AM05 gives YTaO4 (I-4m2) a volume per atom of 14.7 Å³/atom. Experiment gives YTaO4 (P2/c) a volume of 12.21 Å³/atom (diffraction).
DFT (PBEsol) predicts that LiRhPtBi (F$\bar{4}$3m, No. 216) (external pressure of 6 GPa) has an average Fermi velocity of 3.002 10⁵ m/s.
AM05 gives CuCdSn$_{2}$O$_{6}$ (R3, No. 146) a magnetic moment per atom of 0.10 μB/atom.
PET-OMAD-S (machine-learned potential) predicts that GaSc2BN4 (P3m1) has a formation enthalpy of -0.95 eV/atom.